Q: What does DFT (r2SCAN) give for Ta4SnC2As (P-6m2) (+1.6% biaxial strain in the (0001) plane)?
A: The lattice constant a is 3.353 Å, the lattice constant c is 12.50 Å, the density is 12.85 g/cm³, the mean distance to the nearest neighbour is 2.366 Å, the shortest distance from As to its first shell of neighbours is 2.658 Å and the longest distance from As to its first shell of neighbours is 2.658 Å.

Q: What does rMS-RPBEl give for TiWTe4 (Cmm2, no. 35)?
A: The density of states within about 0.2 eV of the Fermi level is 0.576 states/eV per atom.

Q: What does DFT-PBEsol give for HgPb4Te5 (C2/m, no. 12)?
A: The formation energy is -0.29 eV per atom.

Task: estimate the DFT (LDA) result for Co3N (P6322) (spins ferromagnetic).
Answer: net magnetic moment 0.69 μB per atom

Task: estimate the DFT (r2SCAN) result for HfVO4 (I-4m2) (on the lattice of HfSnO4).
Answer: density of states within about 0.2 eV of the Fermi level 0.663 states/eV per atom, spin polarisation near the Fermi level 100 % and largest spin moment on one atom 1.166 μB

Q: What does DFT (r2SCAN) give for NiIrSr (Imma, no. 74)?
A: The lattice constant a is 5.247 Å, the lattice constant b is 5.373 Å, the lattice constant c is 7.580 Å, the density is 10.52 g/cm³, the mean distance to the nearest neighbour is 2.794 Å and the shortest distance from Ni to its first shell of neighbours is 2.668 Å.

Task: estimate the PET-OMat-S (machine-learned potential) result for CsTaI6 (C2/m).
Answer: formation energy -0.89 eV per atom

Q: What does HSE06+D3 give for P (R-3m, no. 166) (-1.2% uniaxial strain parallel to [0001])?
A: The mean transverse strain is 0.245 %.

Q: What does r²SCAN+D3(BJ) give for C2HgN2O2 (C2/m, no. 12)?
A: The volume is 14.7 Å³ per atom.

Q: What does PBEsol+U give for RhCoCuF6 (P312, no. 149)?
A: The largest spin moment on one atom is 2.714 μB.

Q: What does SOGGA give for Hf2CuSb3 (P-4m2, no. 115)?
A: The volume is 20.8 Å³ per atom.
When it is measured, the volume is 22.03 Å³/atom (diffraction).

Q: What does DFT (r2SCAN) give for Rh5Zr (Cmmm, no. 65)?
A: The volume is 14.8 Å³ per atom.

Q: What does DFT-PBEsol give for SiO2 (P21/c) (-2.25% biaxial strain in the (100) plane)?
A: The mean electron effective mass is 0.56 electron masses.
Experiment gives SiO2 (amorphous) an electron mass of 0.5 m_e (film, tunnelling effective mass, thermally grown thin oxide, Fowler-Nordheim tunnelling).

Q: What does DFT-PBEsol give for CuRu4 (Immm, no. 71) ((001) in-plane biaxial strain of -2.4%)?
A: The density of states within about 0.2 eV of the Fermi level is 0.962 states/eV per atom, the energy relative to the unstrained cell is 30.09 meV/atom and the mean in-plane stress, positive in tension is -15.73 GPa.

Task: estimate the hybrid DFT (HSE06) result for CrHf4C2N3 (I4mm, no. 107) (remark: not the ground state).
Answer: calculated band gap 0.00 eV

Q: What does mTASK give for PbNaSb (P63mc, no. 186)?
A: The mean electron effective mass is 0.25 electron masses.

Task: estimate the r²SCAN+D3(BJ) result for TeAsCl (C2/m, no. 12).
Answer: formation energy -0.35 eV per atom

Task: estimate the hybrid DFT (HSE06) result for CdFe2O4 (Imma) (on the lattice of MgFe2O4).
Answer: transverse speed of sound in a polycrystal 3.034 km/s and elastic Debye temperature 467.8 K

Task: estimate the rev-vdW-DF2 result for Ge2SeTe (R3m) (R3m order with 55% unlike pairs) (remark: doubtful: so small a gap may close between the k-points).
Answer: calculated band gap 0.07 eV

Q: What does hybrid DFT (HSE06) give for Sn6Ru5Co (C2/m, no. 12) ((001) in-plane biaxial strain of +1.2%) (remark: doubtful: the cell isn't fully relaxed)?
A: The net magnetic moment is 0.44 μB per atom.

Q: What does vdW-DF-cx give for Ni7Rh3 (C2/m, no. 12)?
A: The density of states within about 0.2 eV of the Fermi level is 1.713 states/eV per atom, the spin polarisation near the Fermi level is -32.92 % and the largest spin moment on one atom is 0.637 μB.

Task: estimate the DFT-PBEsol result for Pt9MnHf2 (P4/mmm, no. 123) (ferromagnetic).
Answer: net magnetic moment 0.37 μB per atom

Q: What does DFT-PBEsol give for Rh4MoAl5 (P4/mmm, no. 123) (cell parameters taken from Ti5MoRh4)?
A: The net magnetic moment is 0.08 μB per atom.

Q: What does hybrid DFT (HSE06) give for InHfSc2 (P4/mmm, no. 123)?
A: The density of states within about 0.2 eV of the Fermi level is 0.766 states/eV per atom, the mean Fermi velocity is 3.889 10⁵ m/s, the shear modulus (Hill average) is 46.80 GPa, the Young's modulus (Hill average) is 117.0 GPa, the elastic constant C11 is 146.6 GPa and the elastic constant C12 is 21.46 GPa.

Q: What does DFT (LDA) give for Al2Rh3Mo (P4/mmm, no. 123) (-1.5% uniaxial strain parallel to [001]) (remark: doubtful: the average over energy may be far from the value at the Fermi level itself, and can even change the other way)?
A: The density of states within about 0.2 eV of the Fermi level is 0.361 states/eV per atom.

Q: What does rMS-RPBEl give for In2Ag2Au (I4mm, no. 107) (remark: doubtful: the k-mesh, or the interpolation on it, may be too coarse)?
A: The density of states within about 0.2 eV of the Fermi level is 0.264 states/eV per atom.

Q: What does OFR2 give for Cd3Pb3S2Se4 (P-3m1, no. 164)?
A: The calculated band gap is 0.31 eV.

Q: What does rVV10 give for C4H5N2O3P (P21/c, no. 14) (pressurized to 3 GPa)?
A: The volume is 9.0 Å³ per atom.
In the lab, C4H5N2O3P (P21/c) at ambient pressure shows a volume of 10.90 Å³/atom (293 K, diffraction).

Q: What does r²SCAN+D3(BJ) give for C4H4GaI3N2 (P-1, no. 2)?
A: The mean electron effective mass is 5.01 electron masses.

Q: What does DFT (LDA) give for PdZr6Se2 (P-62m, no. 189) (pressurized to 10 GPa)?
A: The calculated band gap is 0.00 eV.

Q: What does GW (G₀W₀@HSE06) give for ZrBa2GeO6 (P4/mmm, no. 123)?
A: The calculated smallest direct gap is 5.839 eV and the median energy of the optical transitions is 11.82 eV.

Task: estimate the PET-OMat-S (machine-learned potential) result for NiCoSi2 (P21, no. 4) ((010) in-plane biaxial strain of +2.4%).
Answer: volume 11.4 Å³ per atom